Simulation summary

At the r²SCANh level, scheelite-type CaMoO4 [I41/a] (+0.5% biaxial strain in the (110) plane) shows a computed band gap of 4.81 eV. In the lab, unstrained CaMoO4 (tetragonal scheelite, I41/a) shows a band gap of 3.79 eV (powder, UV-vis diffuse reflectance). At the AM05 level, ordered Ga0.5Al0.5BSb2 [No. 25] ((001) plane strained biaxially by +2%) shows a volume of 23.7 Å³ per atom. According to HSE06, MoNiGe [No. 187] has an energy of formation of -0.03 eV per atom. According to GGA-PBEsol, ScSnTe [No. 129] ((001) plane strained biaxially by +0.5%) (remark: without LO-TO splitting) has a top optical phonon of 198 cm⁻¹. According to HSE06, HgGa2Se2Te2 [No. 5] has a lowest optical phonon at the zone centre (negative if imaginary) of 40.56 cm⁻¹. According to r²SCAN+rVV10, Mg2PbSnTe4 [No. 25] has a computed smallest direct gap of 1.202 eV. At the DD-RSH-CAM level, ordered MgSe0.5Te0.5 [No. 122] (at 1.5 gigapascals) shows a computed band gap of 3.80 eV. According to PET-OMat-S (machine-learned potential), Ti2CdN [Cmcm] has a lowest optical phonon at the zone centre (negative if imaginary) of 44.03 cm⁻¹. According to SevenNet-l3i5 (machine-learned potential), Cu2GeS2Te [No. 44] (-1% uniaxial deformation along [010]) has a volume of 21.4 Å³ per atom. According to GGA-PBEsol, β-Ga2O3 [No. 12] ((010) plane strained biaxially by +1.5%) has a computed band gap of 2.02 eV. When unstrained Ga2O3 (β, C2/m) is measured, the band gap is 4.8 eV (298 K). According to r²SCAN, ZnMoN2 [P63/mmc] (-0.75% biaxial strain in the (10-10) plane) (remark: without LO-TO splitting) has a top optical phonon of 748 cm⁻¹. According to HISS+SOC, SrLiSb [No. 187] has a bulk modulus of 34 GPa. According to DD-RSH-CAM, Th3P4-type Ti3N4 [I-43d] has a computed band gap of 0.98 eV. Measurements on Ti3N4 (phase not stated) find an optical gap of 0.93 eV. According to rVV10, MoTlOCl4 [C2] (+1.5% biaxial strain in the (100) plane) has a net moment of 0.14 μB per atom. According to PET-MAD-S 1.6 (machine-learned potential), Cs3KI4 [Cmmm] has a shear modulus (Hill average) of 5.17 GPa, a Young's modulus (Hill average) of 13.05 GPa, a highest zone-centre vibration of the computed cell of 91.94 cm⁻¹, a Poisson's ratio (Hill average) of 0.261, a longitudinal speed of sound in a polycrystal of 2.117 km/s and a transverse speed of sound in a polycrystal of 1.203 km/s. According to r²SCAN-L, Zr2CoNi [P21/m] (at 12 GPa) has a density of states within about 0.2 eV of the Fermi level of 0.774 states/eV per atom.